First-principles data

[MS-B86bl] tetragonal Hf3Ge2 in P4/mbm, Re_Ge defect, 1 in every 12 substituted: density of states within about 0.4 eV of the Fermi energy = 0.660 states/eV per atom
[r2SCAN] monoclinic Ti3Sn2N5 in C2/m, (1 0 0) face, 15.0 Å thick layer (remark: doubtful: it includes the strain energy of another functional's geometry): specific surface energy = -1.26 J/m2
[HSE06] rhombohedral GeSb2Te4 in R3m, Mo_Ge defect, 1 in every 4 substituted (remark: doubtful: the moment doesn't fit the electron count, so bands are partly filled on this k-mesh): computed E_gap (HOMO-LUMO) = 0.000 eV, cell spin magnetic moment = 3 μB, highest spin magnetic moment among all atomic sites = 2.471 μB
[HISS] Cd4ZnSSe4 in R3m, (11-20) surface, 8.4 Å film: electron affinity = 3.91 eV
[PBEsol] orthorhombic RhSn4 in Ccce: elastic Debye temperature θ_D = 231.3 K [observed: RhSn4 (P3121): Debye temperature 270 K (single crystal, calorimetric, low-temperature specific heat)]
[r2SCAN] orthorhombic AgBiSBr2 in Cmcm, Cl_S defect, 1 in every 6 substituted (remark: doubtful: it includes the strain energy of another functional's geometry): substitutional energy = 0.18 eV
[PBEsol] hexagonal Ni2Si3 in P6_3/mmc, neutral Va_Si defect (6-fold site), 40-atom supercell, Si-rich conditions: energy of formation = 2.71 eV
[HSE06] Tl2ReCl6 in Fm-3m, (111) surface, 16.9 Å film (remark: not the ground state): ionization potential (IP) = 6.81 eV
[PBEsol] ThAsS in P4/nmm, (101) surface, 14.3 Å film: specific surface energy = 0.99 J/m2
[TM] hexagonal Ga2AlSb3 in P6_3mc, (10-10) face, 3.7 Å thick layer: computed direct gap E_g,dir = 1.400 eV
[r2SCAN] orthorhombic Ca6RhPt in Amm2, neutral Va_Ca defect (site 2 of 4), 24-atom simulation cell, with respect to the elemental phases: energy of formation = 1.81 eV
[HSE06] Cd4ZnSeTe4 in Cm, neutral Te vacancy (site 2 of 4), 30-atom cell: computed widest gap in the density of states around E_F = 1.919 eV, computed E_gap (HOMO-LUMO) = 1.919 eV
[LDA] rhombohedral Ni2Cu4Al in R3m, (11-20) face, 6.4 Å thick layer (remark: doubtful: it includes the strain energy of another functional's geometry): specific surface energy = 2.33 J/m2
[PBEsol] Ta2W3Mo2 in C2/m: bulk modulus B_0 = 278 GPa
[HSE06] monoclinic Sr3Al2As4 in C2/c: mean interatomic distance between aluminum and its 4 nearest neighbouring atoms = 2.494 Å
[HSE06+D3] rhombohedral ordered InSe0.125S0.875 in R3m: enthalpy of mixing ΔH_mix from the R-3m end members InS and InSe = 1.387 meV/atom